Computed values

| formula | space group | system | experiment | method | calculated largest Eg near the Fermi energy [eV] | calculated ε(lowest unoccupied) − ε(highest occupied) [eV] |
|---|---|---|---|---|---|---|
| ordered In0.2Al0.8P | I-4m2 | - | - | SCAN | 1.842 | 1.842 |
| rhombohedral Ba2BiTaO6 | - | substitutional Te impurity at the Bi site (Te_Bi), 1 in 4 | Ba2BiTaO6 (R-3): band gap 3.2 eV (film, 40 nm, optical absorption) | SCAN+rVV10 | 1.122 | 0.856 |
| ordered Sn0.0625Ge0.125Si0.8125 | Cm | neutral Si antisite on the Ge site (Si_Ge) (next to 1 Ge, 2 Si and 1 Sn), 32-atom cell | - | HSE06 | 0.724 | 0.724 |
| lithium rhodium gallium oxide LiRh4GaO8 | F-43m | neutral Ga antisite on the Rh site (Ga_Rh), 56-atom cell | - | DD-r2SCANH | 2.731 | 2.731 |